With DFT (PBE), we obtain for FePt2Ni (space group #47) (remark: doubtful: it includes the strain energy of another functional's geometry) a formation enthalpy of -0.2 eV atom⁻¹.
As measured, TiAl2 (Cmmm) has a = 3.959, b = 12.094 Å (diffraction, on the paper's own axes). Calculations on h-TiAl2 with DFT (PBEsol) yield a unit-cell edge length a of 3.900 Å, a b lattice parameter of 12.05 Å and a length of lattice vector c of 3.972 Å.